Computed values

Experimentally, SiO2 (P3221) has a band gap of 9.0 eV (quartz, approximate). alpha-quartz SiO2 was studied in M06-SX, where its calculated band gap equals 8.3 eV.
In experiments on SiC (P63mc), the band gap is 3.2 eV (2H). Within HSE06, 2H-SiC is found to have a calculated band gap of 3.2 eV.
Within AM05, Cd2SnSSe2 in P3m1, trigonal is found to have a calculated band gap of 0.9 eV.
Within r2SCAN, Cs2HgClBr3 in Immm, orthorhombic (biaxially strained by +0.5% in the (100) plane) is found to have a calculated band gap of 1.6 eV.
In experiments on unstrained WSe2 (layer-type, P63/mmc), the band gap is 1.2 eV. Within HSE06+D3(BJ), 3R-WSe2 in R3m (+1% biaxial strain in the (0001) plane, other dimensions held) is found to have a calculated band gap of 1.3 eV.
Nb3Mo3RuRh in Pmm2, orthorhombic was studied in HSE06, where its calculated band gap equals 0.0 eV.
As measured, unstrained LaH2 (Fm-3m) has a band gap of 0 eV (metallic, no gap). Within HISS, fluorite-type LaH2 in Fm-3m (+1% biaxial strain in the (110) plane) is found to have a calculated band gap of 0.0 eV.
Within r2SCAN+rVV10, PbSi2CGe2 in P3m1, trigonal (ε_biax = +3% in the (11-20) plane, all other strains zero) is found to have a calculated band gap of 0.0 eV.